{"compound": "ordered Rb₀.₇₅Li₀.₂₅Si", "space_group": "P2₁3", "method": "hybrid DFT (HSE06)", "calculated direct band gap [eV]": 2.13, "bandgap calculated with spin–orbit coupling (SOC) [eV]": 2.08}
{"compound": "RaB₆", "space_group": "Pm3̄m", "method": "hybrid DFT (HSE06)", "calculated direct band gap [eV]": 0.69, "bandgap calculated with spin–orbit coupling (SOC) [eV]": 0.69}
{"compound": "NiSr₄O₆", "space_group": "R3̄c", "method": "hybrid DFT (HSE06)", "calculated direct band gap [eV]": 2.90}
{"compound": "tantala", "space_group": "C2/m", "method": "hybrid DFT (HSE06)", "calculated direct band gap [eV]": 4.64, "measured": "Ta2O5 (Amm2): band gap 4.0 eV (powder, diffuse reflectance)"}
{"compound": "NbInBO₃N", "space_group": "P3", "method": "hybrid DFT (HSE06)", "calculated direct band gap [eV]": 2.03, "bandgap calculated with spin–orbit coupling (SOC) [eV]": 1.19}
{"compound": "MgK₂Cl₄", "space_group": "Fd3̄m", "method": "hybrid DFT (HSE06)", "calculated direct band gap [eV]": 6.45}
{"compound": "magnesium aluminum oxide", "space_group": "Cmcm", "method": "hybrid DFT (HSE06)", "calculated direct band gap [eV]": 7.18, "crystal density [g cm⁻³]": 3.98, "energy above the convex hull of competing phases [meV atom⁻¹]": 107, "measured": "MgAl2O4 (spinel, Fd-3m): density 3.578 g/cm³ (71.7 wt% Al2O3)"}
{"compound": "OsCeRa₂O₆", "space_group": "Fm3̄m", "method": "hybrid DFT (HSE06)", "calculated direct band gap [eV]": 1.27}